compound, symmetry, case, method, remark, result, experiment
wurtzite BP, P63mc, +1.6% uniaxial strain along [0001], DFT (PBEsol), without LO-TO splitting, highest phonon wavenumber at q = 0 (without LO–TO splitting) 802 cm-1, "unstrained BP (zinc blende, F-43m): highest zone-centre phonon 794 cm⁻¹ (300 K, Raman scattering)"
Sc₃Cu₂Al, P4/mmm, -, DFT (PBEsol), -, electronic density of states near the Fermi level (within about 0.2 eV) 0.656 states/eV per atom; shear modulus (VRH average) 46.18 GPa; VRH Young's modulus 118.6 GPa; elastic stiffness c11 130.0 GPa; elastic stiffness c12 67.76 GPa; elastic stiffness c13 75.92 GPa, -
Zn₃Al₂Te₆, R3, -, MACE-MPA-0 (machine-learned potential), -, lowest Γ-point phonon frequency excluding acoustic modes (imaginary reported as negative) 42.46 cm-1, -
VPd₂Au, P4/mmm, +1.5% [100] uniaxial strain, SevenNet-0 (machine-learned potential), -, lowest Γ-point phonon frequency excluding acoustic modes (imaginary reported as negative) 75.17 cm-1, -
La₆As₂Se₃S, C2, -, DFT (r2SCAN), -, As-site bond length averaged over the 6 nearest neighbours 3.032 Å, -
RbCdTlCl₆, P312, -, r2SCAN+SOC, doubtful, directionally averaged hole effective mass (harmonic mean) 3.969 m0, -
AgInC4N4, P-43m, at 1.5 GPa, DFT (r2SCAN), -, atomic volume 25.1 A^3/atom, -
Pd₅Ge, C2/m, -, DFT (r2SCAN), -, heat of formation -0.28 eV atom⁻¹, -
PtCoNi₂Si₂, P4mm, -, SCAN, -, electronic density of states near the Fermi level (within about 0.2 eV) 0.551 states/eV per atom, -
CaPdO3, R-3, -, DFT (r2SCAN), -, lattice constant a 5.388 Å; c 15.05 Å; D_calc 5.121 g/cm3; mean nearest-neighbor separation 2.054 Å, -
Si₅CGe₄, I-4m2, -, rMS-RPBEl, -, electronic density of states near the Fermi level (within about 0.2 eV) 0.033 states/eV per atom, -
GaSiSb, P-3m1, at the lattice parameters of GaGeSb, r2SCAN+SOC, -, electronic density of states near the Fermi level (within about 0.2 eV) 0.035 states/eV per atom, -